First-principles data

crystal; symmetry; theory; remark; calculated Eg [eV]; experiment
Tm2In3; Fdd2, No. 43; r²SCAN; 4f levels left out; 0.00; -
Li4InF7; P-1, No. 2; HSE; -; 7.57; -
Ti8O13; R-3, No. 148; GW (G0W0@r2SCAN); -; 0.50; -
SrAlSiH; P3m1; HSE; -; 1.14; optical gap = 0.63 eV (at an unstated temperature, by optical absorption)
ScAsO3; R3m, No. 160; HSE; -; 5.69; -
Ag2MgSiSe4; I-4, No. 82; DD-r2SCANH with spin-orbit coupling; -; 2.60; -
LiSr4B3N6; Im-3m, No. 229; HSE; -; 3.21; -
juangodoyite Na2Cu(CO3)2; P21/c, No. 14; r2SCAN+rVV10; -; 1.52; -
NaV3O7; P1, No. 1; HSE; -; 2.55; -
Sb2SiTe4; R-3m, No. 166; HSE; -; 0.39; -
Mg2AsF; Pmmn, No. 59; HSE; -; 0.73; -
SrCa2MgSi2O8; P-3; HSE; -; 6.81; -
Ga8O5(BO4)(BO3)3; Cm; G0W0 with spin-orbit coupling; -; 5.98; Ga8O5(BO4)(BO3)3 (C2/m): band gap = 4.46 eV (powder, hydrothermal synthesis)
ScSbTe; Pnma, No. 62; HSE; -; 0.25; -
Mg2MnTa2O8; C2/c, No. 15; r2SCAN+U; -; 3.44; -
Ba2MnO3; C2/c; HSE; -; 3.52; -
SrRhCd; Pnma, No. 62; r²SCAN; -; 0.00; -
NaLiV2O6; C2/c, No. 15; HSE; -; 4.72; -
C18S2F10; P-1, No. 2; r2SCAN+D4; -; 2.35; -
Ge2Te3; P-31m, No. 162; r2SCAN+rVV10; -; 0.00; -
Li2S2O7; Pnma, No. 62; GW (G0W0@r2SCAN); -; 10.02; -
Mg5SeS4; I4/mmm, No. 139; HSE; -; 3.51; -
marcasite-type RuP2; -; HSE; -; 1.05; optical gap = 0.8 eV (300 K, direct)
perovskite GdScO3; -; HSE; -; 6.18; -
TeSe2; C2; HSE; -; 1.17; -
Sr4Sb2O; I4/mmm, No. 139; HSE; -; 1.87; -
KSnO2; P-1; HSE; -; 3.61; -
ZnAlSbTe; Pmn21, No. 31; HSE; -; 2.13; -
Y3GaO6; Cmc21, No. 36; GW (G0W0@HSE06); -; 6.46; band gap = 5.49 eV (powder, UV-visible absorption)
CH2ClF; P21, No. 4; HSE; -; 7.70; -
senarmontite (Sb2O3); -; HSE; -; 4.35; band gap = 4.2 eV (senarmontite)
MgCd2S3; Cmc21, No. 36; HSE; -; 2.94; -